Relaxed structures from a DFT study of Co on Sn's site in SnO (P4/nmm)

They can include metastable forms and reference structures, such as a clean host or a free molecule. Learned potentials proposed many of the starting structures, and made any amorphous part.

A periodic cell (CoO24Sn23, net moment 1 μB), relaxed in HSE06:
48
Lattice="7.5891 -3.7946 4.7668 3.7946 7.5891 -4.7668 -3.7946 7.5891 4.7668" pbc="T T T"
Sn 2.887 2.857 -1.151
Sn 6.629 6.64 -1.107
Sn 2.836 6.652 -1.115
Sn 2.829 10.426 -1.117
O 0.959 2.809 -0.063
O 4.745 2.851 0.025
O 8.528 2.858 0.029
O 2.848 4.739 -0.006
O 10.43 4.744 -0.002
O 6.634 4.755 0.029
O 0.955 6.632 0.03
O 4.727 6.645 0.039
O 8.528 6.646 0.019
O 2.835 8.541 0.037
O 6.632 8.538 0.046
O 4.732 10.429 0.025
O 0.947 10.451 0.034
Co 0.953 0.952 0.267
Sn 0.957 4.697 1.137
Sn 0.954 12.387 1.142
Sn 4.702 0.952 1.163
Sn 4.746 4.748 1.163
Sn 8.578 4.754 1.173
Sn 0.942 8.541 1.169
Sn 4.735 8.545 1.181
Sn 6.605 -0.943 3.621
Sn 2.835 2.826 3.633
Sn 6.658 2.84 3.637
Sn -0.908 6.63 3.615
Sn 2.844 6.651 3.645
Sn 6.6 10.431 3.629
Sn 6.65 6.646 3.651
Sn 2.842 10.441 3.662
O -2.841 6.681 4.707
O -0.938 8.539 4.745
O 6.658 0.933 4.768
O 4.745 2.835 4.757
O -0.947 4.748 4.763
O 2.844 4.728 4.758
O 6.647 4.742 4.772
O 0.956 6.645 4.787
O 4.745 6.645 4.779
O 2.845 8.541 4.791
O 6.645 8.557 4.776
Sn 4.749 0.958 5.918
Sn 0.955 4.739 5.915
Sn 4.745 4.736 5.897
Sn 4.736 8.54 5.923

A periodic cell (CoO24Sn23, net moment 3 μB), relaxed in HSE06 with forces of up to 0.14 eV/Å left:
48
Lattice="7.5891 -3.7946 4.7668 3.7946 7.5891 -4.7668 -3.7946 7.5891 4.7668" pbc="T T T"
Sn 2.863 2.847 -1.146
Sn 2.858 6.67 -1.119
Sn 6.62 6.669 -1.114
Sn 2.847 10.41 -1.115
O 8.519 2.85 0.017
O 0.966 2.856 -0.028
O 4.751 2.858 0.005
O 10.417 4.748 -0.004
O 2.869 4.761 -0.031
O 6.637 4.771 -0.012
O 0.964 6.641 -0.005
O 4.739 6.66 0.046
O 0.946 10.438 0.002
O 4.737 10.421 0.037
O 2.844 8.541 0.051
O 6.634 8.545 0.061
Co 0.958 0.952 0.59
Sn 4.719 0.953 1.14
Sn 0.968 4.718 1.117
Sn 4.751 4.746 1.14
Sn 8.557 4.76 1.136
Sn 0.955 12.365 1.124
Sn 0.939 8.538 1.16
Sn 4.741 8.545 1.203
Sn 6.64 -0.945 3.629
Sn 2.822 2.813 3.639
Sn 6.652 2.844 3.618
Sn -0.936 6.639 3.627
Sn 2.839 6.643 3.631
Sn 6.633 6.639 3.642
Sn 2.842 10.437 3.636
Sn 6.624 10.434 3.646
O 4.734 2.835 4.742
O -0.936 4.726 4.744
O 2.84 4.712 4.742
O -2.843 6.633 4.741
O -0.921 8.54 4.746
O 4.729 -0.922 4.753
O 6.654 0.952 4.759
O 6.634 4.737 4.773
O 0.957 6.631 4.773
O 4.73 6.634 4.787
O 2.84 8.536 4.776
O 6.626 8.539 4.776
Sn 4.758 0.956 5.907
Sn 0.95 4.741 5.9
Sn 4.731 4.728 5.9
Sn 4.728 8.542 5.918

A periodic cell (CoO24Sn23, charge -1), relaxed in DD-RSH-CAM:
48
Lattice="7.5891 -3.7946 4.7668 3.7946 7.5891 -4.7668 -3.7946 7.5891 4.7668" pbc="T T T"
Sn 2.832 2.837 -1.101
Sn 2.836 6.64 -1.098
Sn 6.651 6.634 -1.099
Sn 2.831 10.433 -1.099
O 8.532 2.84 0.038
O 0.955 2.888 -0.005
O 4.75 2.864 0.033
O 10.401 4.737 -0.002
O 2.854 4.758 0.026
O 6.647 4.752 0.026
O 0.952 6.639 0.03
O 4.744 6.645 0.02
O 8.537 6.649 0.03
O 2.84 8.537 0.03
O 6.636 8.536 0.02
O 0.95 10.445 0.031
O 4.744 10.417 0.012
O 2.86 12.323 0.02
O 0.953 14.193 -0.003
Co 0.957 0.953 0.259
Sn 0.952 4.69 1.147
Sn 4.752 4.75 1.139
Sn 0.942 8.54 1.146
Sn 4.745 8.539 1.145
Sn 4.687 0.955 1.154
Sn 8.601 4.747 1.152
Sn 0.956 12.392 1.151
Sn 2.829 2.822 3.624
Sn 6.661 -0.968 3.666
Sn 6.657 2.836 3.662
Sn -0.964 6.661 3.666
Sn 2.825 6.657 3.659
Sn 6.649 6.655 3.677
Sn 2.846 10.44 3.686
Sn 6.653 10.446 3.675
O 4.734 2.842 4.746
O 2.833 4.73 4.735
O 6.641 0.957 4.792
O 6.643 4.748 4.78
O 0.957 6.641 4.801
O 4.733 6.645 4.774
O -0.902 8.546 4.758
O 2.836 8.543 4.793
O 6.632 8.534 4.808
Sn 4.747 0.958 5.895
Sn 0.956 4.737 5.891
Sn 4.725 4.735 5.886
Sn 4.73 8.538 5.913

A periodic cell (CoO24Sn23, charge -1, net moment 2 μB), relaxed in DD-RSH-CAM:
48
Lattice="7.5891 -3.7946 4.7668 3.7946 7.5891 -4.7668 -3.7946 7.5891 4.7668" pbc="T T T"
Sn 2.853 2.863 -1.12
Sn 2.861 6.662 -1.12
Sn 6.622 6.661 -1.128
Sn 2.86 10.415 -1.128
O 8.529 2.838 0.032
O 0.949 2.89 -0.036
O 4.748 2.864 0.024
O 10.401 4.745 -0.021
O 2.868 4.757 0.016
O 6.651 4.753 0.017
O 0.952 6.645 0.011
O 4.748 6.65 0.03
O 2.845 8.539 0.03
O 6.645 8.541 0.027
O 0.948 10.441 0.009
O 4.748 10.425 0.023
O 0.96 14.186 -0.028
Co 0.959 0.953 0.649
Sn 4.686 0.949 1.132
Sn 0.956 4.712 1.121
Sn 4.754 4.752 1.143
Sn 8.575 4.76 1.131
Sn 0.949 8.542 1.135
Sn 0.967 12.367 1.131
Sn 4.754 8.544 1.154
Sn 6.632 -0.945 3.643
Sn 2.817 2.809 3.619
Sn -0.941 6.623 3.64
Sn 6.643 2.847 3.657
Sn 2.836 6.641 3.667
Sn 6.637 6.65 3.675
Sn 2.842 10.439 3.678
Sn 6.631 10.424 3.666
O -0.905 8.535 4.715
O 4.742 -0.927 4.773
O 6.633 0.959 4.769
O 4.74 2.847 4.769
O -0.924 4.73 4.777
O 2.842 4.732 4.763
O 6.634 4.749 4.784
O 0.954 6.626 4.785
O 4.729 6.637 4.795
O 2.831 8.538 4.79
O 6.621 8.534 4.806
Sn 4.751 0.95 5.898
Sn 0.952 4.737 5.902
Sn 4.719 4.727 5.892
Sn 4.726 8.544 5.92

A periodic cell (CoO24Sn23, net moment 1 μB), relaxed in DD-RSH-CAM:
48
Lattice="7.5891 -3.7946 4.7668 3.7946 7.5891 -4.7668 -3.7946 7.5891 4.7668" pbc="T T T"
Sn 2.891 2.864 -1.136
Sn 2.85 6.663 -1.095
Sn 6.626 6.658 -1.089
Sn 2.842 10.417 -1.094
O 0.963 2.843 -0.066
O 8.52 2.849 0.029
O 4.753 2.858 0.02
O 10.407 4.745 -0.005
O 2.862 4.754 -0.017
O 6.635 4.766 0.008
O 0.961 6.635 0.012
O 4.736 6.654 0.046
O 8.52 6.659 0.012
O 2.84 8.542 0.048
O 0.95 10.444 0.018
O 4.738 10.423 0.036
O 6.632 8.545 0.058
Co 0.95 0.951 0.349
Sn 4.707 0.951 1.136
Sn 0.962 4.701 1.104
Sn 4.752 4.752 1.137
Sn 8.566 4.754 1.14
Sn 0.943 8.539 1.147
Sn 0.954 12.38 1.112
Sn 4.738 8.544 1.176
Sn 6.607 -0.933 3.64
Sn 6.654 2.843 3.65
Sn -0.906 6.624 3.633
Sn 2.831 2.822 3.658
Sn 2.843 6.646 3.659
Sn 6.643 6.644 3.667
Sn 2.842 10.439 3.67
Sn 6.598 10.422 3.651
O -2.841 6.646 4.705
O -0.918 8.54 4.737
O 6.648 0.944 4.768
O 4.739 2.838 4.756
O -0.938 4.734 4.755
O 2.844 4.719 4.758
O 6.64 4.741 4.778
O 0.961 6.632 4.786
O 4.739 6.636 4.787
O 2.841 8.537 4.783
O 6.629 8.547 4.781
Sn 4.747 0.96 5.902
Sn 0.954 4.733 5.896
Sn 4.74 4.733 5.885
Sn 4.726 8.538 5.907

A periodic cell (CoO24Sn23, net moment 3 μB), relaxed in DD-RSH-CAM:
48
Lattice="7.5891 -3.7946 4.7668 3.7946 7.5891 -4.7668 -3.7946 7.5891 4.7668" pbc="T T T"
Sn 2.859 2.846 -1.123
Sn 2.863 6.675 -1.101
Sn 6.617 6.673 -1.1
Sn 2.853 10.409 -1.102
O 0.967 2.869 -0.025
O 4.754 2.858 0.002
O 8.518 2.852 0.018
O 10.411 4.749 0.001
O 2.871 4.769 -0.034
O 6.632 4.778 -0.02
O 0.968 6.644 -0.015
O 0.952 10.436 -0.007
O 4.738 10.42 0.044
O 4.741 6.664 0.052
O 2.848 8.544 0.056
O 6.632 8.545 0.065
Co 0.959 0.952 0.618
Sn 4.723 0.951 1.119
Sn 0.967 4.723 1.098
Sn 4.75 4.746 1.12
Sn 8.552 4.762 1.116
Sn 0.939 8.538 1.137
Sn 0.955 12.36 1.11
Sn 4.743 8.546 1.198
Sn 6.642 -0.946 3.649
Sn 6.65 2.844 3.63
Sn -0.939 6.638 3.646
Sn 2.84 6.643 3.646
Sn 2.844 10.438 3.648
Sn 2.818 2.808 3.655
Sn 6.633 6.639 3.658
Sn 6.627 10.436 3.672
O 4.723 -0.919 4.748
O 4.727 2.83 4.734
O -0.931 4.719 4.745
O 2.833 4.705 4.735
O -2.842 6.621 4.747
O -0.915 8.538 4.747
O 6.65 0.956 4.758
O 6.633 4.735 4.769
O 0.959 6.627 4.769
O 4.729 6.631 4.784
O 2.842 8.537 4.769
O 6.625 8.536 4.777
Sn 4.757 0.957 5.891
Sn 0.952 4.741 5.889
Sn 4.729 4.725 5.872
Sn 4.728 8.541 5.894
